Simulation summary

At the HLE16 level, CsKRb2Li4Te4 (I4mm) shows a theoretical E_gap of 3.67 eV.

At the HSE06 level, rhombohedral Ga₃Al₂P₂Sb₃ (No. 160) (+6.75% shear deformation between [112̄0] and [11̄00]) shows a theoretical E_gap of 0.29 eV.

At the HSE06+D3(BJ) level, rhombohedral ZrS₂ (No. 166) (biaxially strained by -1% in the (0001) plane) shows a theoretical E_gap of 1.56 eV. As measured, unstrained ZrS2 (P-3m1) has a band gap of 1.82 eV.

According to mTASK, AlB2N3 (Cm) (at 2.5 GPa) has a theoretical E_gap of 4.43 eV.

According to r²SCAN+D3(BJ), rhombohedral Ga₄Al₃As₃Sb₄ (No. 160) has a theoretical E_gap of 0.00 eV.

At the PBEsol level, rhombohedral Rb₂TiCl₆ (No. 148) (in the unit cell of Rb₂ZrCl₆) shows a theoretical E_gap of 2.18 eV.

At the DSH level, NaMg2AlS4 (I-42m) (+2.4% biaxial strain in the (100) plane) shows a theoretical E_gap of 5.34 eV.

According to PBEsol, tetragonal LaScCo₄Ni₂C₂ (No. 139) has a theoretical E_gap of 0.00 eV.

At the HSE06+D3(BJ) level, monoclinic HfSnTiSe₆ (No. 8) shows a theoretical E_gap of 0.59 eV.

According to r²SCAN, rhombohedral FrRb₂Ag₃As₂ (No. 166) has a theoretical E_gap of 1.55 eV.

At the HSE06 level, tetragonal Sc₄Co (No. 87) shows a theoretical E_gap of 0.00 eV.

At the PBEsol level, MoP (P-6m2) (+1.6% uniaxial strain along [1-100]) shows a theoretical E_gap of 0.00 eV. In the lab, unstrained MoP (P-6m2) shows a band gap of 0 eV (a metal, no gap).

At the OFR2 level, LaAuPd2 (R3m) (on the lattice of LaAuCu2) shows a theoretical E_gap of 0.00 eV.

According to PBEsol, Mg2CdSnTe4 (P2/m) has a theoretical E_gap of 0.00 eV.

According to HSE06, orthorhombic LuHfNO₂ (No. 24) has a theoretical E_gap of 3.63 eV.

At the r²SCAN level, orthorhombic Ba₂TlAlO₅ (No. 74) shows a theoretical E_gap of 0.00 eV.

According to r²SCAN+D3(BJ)+SOC, tetragonal Ta₆WPt (No. 139) has a theoretical E_gap of 0.00 eV.

According to WC, tetragonal CaPbSe₂ (No. 123) has a theoretical E_gap of 0.69 eV.

At the CAM-B3LYP level, rhombohedral ZnSiN₂ (No. 160) (at a pressure of 9 GPa) shows a theoretical E_gap of 5.55 eV.

At the r²SCAN level, orthorhombic RuNO₂F₆ (No. 65) (at a pressure of 6 GPa) shows a theoretical E_gap of 2.15 eV.

At the optB88-vdW level, NaCl-type SnS shows a theoretical E_gap of 0.00 eV. As measured, SnS (orthorhombic layered, Pnma) has a band gap of 1.15 eV (80 K, optical absorption).

According to r²SCAN, trigonal Ti₃TaAl₂N₂ (No. 156) has a theoretical E_gap of 0.00 eV.

At the LDA level, monoclinic Nb₄Co₃Ir₅ (No. 10) shows a theoretical E_gap of 0.00 eV.

According to HISS+SOC, NiAs-type MgTe (+3% (112̄0) biaxial strain, out-of-plane dimension fixed) has a theoretical E_gap of 1.53 eV. In experiments on unstrained MgTe (zincblende, F-43m), the band gap is 3.4 eV (direct, low temperature).

At the HISS level, trigonal HfFe₂Pd₉ (No. 164) (remark: not the ground state) shows a theoretical E_gap of 0.00 eV.

According to HSE12, orthorhombic CrIrS (No. 63) has a theoretical E_gap of 0.00 eV.

At the evGW@r²SCAN level, K2NaIrH6 (Fm-3m) shows a theoretical E_gap of 5.32 eV.

According to M08-SO, trigonal HfZrPtS₆ (No. 156) (biaxially strained by +0.75% in the (0001) plane) has a theoretical E_gap of 3.54 eV.

At the r²SCAN level, HfAl2Si (I4/mmm) shows a theoretical E_gap of 0.00 eV.

At the GW (G0W0 from HSE06) level, tetragonal CdSnZn₂Te₄ (No. 82) (uniaxial [001] strain of -1.5%) shows a theoretical E_gap of 1.18 eV.

According to PBEsol, zinc-blende GaP (No. 216) has a theoretical E_gap of 1.45 eV. In the lab, it shows a band gap of 2.27 eV (zincblende, 300 K, indirect).

At the HSE06 level, huanzalaite (MgWO₄) (+1.6% (001) biaxial strain, out-of-plane dimension fixed) shows a theoretical E_gap of 4.82 eV. Experimentally, unstrained MgWO4 (P2/c) has a band gap of 4.95 eV (77 K, excitation threshold of thermally stimulated luminescence).